Benchmark for Sr2CuFeO3Se (P4/nmm)

Lattice constant c: expt.: 15.971 Å (300 K, synchrotron powder X-ray diffraction) | calculated: r2SCAN meta-GGA 15.99 Å; GGA-PBEsol 15.89 Å
Lattice constant a: expt.: 3.938 Å (300 K, synchrotron powder X-ray diffraction) | calculated: r2SCAN meta-GGA 3.943 Å; GGA-PBEsol 3.882 Å